First-principles data

crystal	space group	case	method	remark	result	measured
ordered Ga$_{0.5}$Al$_{0.5}$P$_{0.75}$As$_{0.25}$	Pm	+3.6% (100) biaxial strain	PBEsol	doubtful	ε$_{s}$ 13.2	-
YBiV$_{2}$O$_{8}$	I$\bar{4}$	-	RPBE	doubtful: it includes the strain energy of another functional's geometry	formation energy from the elements -2.30 eV/atom	-
Al$_{4}$C$_{2}$Ge	R3m	-	PBE	-	atomic volume 14.7 Å3/atom	-
cubic CsPbF3	Pm-3m	+0.5% uniaxial strain along [111]	HSE06@PBE	-	calculated band gap 3.31 eV	-
cubic BaZrO$_{3}$	-	(110) plane strained biaxially by +2%, remaining dimensions unchanged	GW (G0W0 from LDA)	-	calculated minimum vertical band gap 4.905 eV	unstrained BaZrO3 (cubic perovskite, Pm-3m): smallest direct gap 4.86 eV (UV-visible transmittance)
ordered Ga$_{0.5}$Al$_{0.5}$Bi	P3m1	-	PBE	-	atomic volume 33.3 Å3/atom	-
TiCoNiSi$_{6}$	I4mm	at 6 gigapascals	PBE	-	density of states within about 0.2 eV of the Fermi energy 0.321 states/eV per atom	-
FeSbO4	I41md	-	r²SCAN	-	magnetic moment per atom 0.00 μB/atom	-
NaSb	P21/c	-0.8% biaxial strain in the (100) plane	PET-MAD-S 1.6+D3(BJ) (machine-learned potential)	-	atomic volume 28.1 Å3/atom	unstrained NaSb (P21/c): volume 29.80 Å³/atom (diffraction)
MoSn$_{2}$S$_{6}$	C2/m	-	rSCAN	-	density of states within about 0.2 eV of the Fermi energy 0.293 states/eV per atom; spin polarization ratio near the Fermi energy 45.42 %; highest spin magnetic moment among all atomic sites 1.351 Bohr magnetons	-
ordered In$_{0.5}$Ga$_{0.5}$Sb	P3m1	-	PBE	without LO-TO splitting	highest phonon wavenumber at q = 0 (without LO–TO splitting) 200 cm⁻¹	-
ordered AgTa$_{0.5}$Nb$_{0.5}$O$_{3}$	R3	-	LDA	-	formation energy from the elements -2.36 eV/atom	-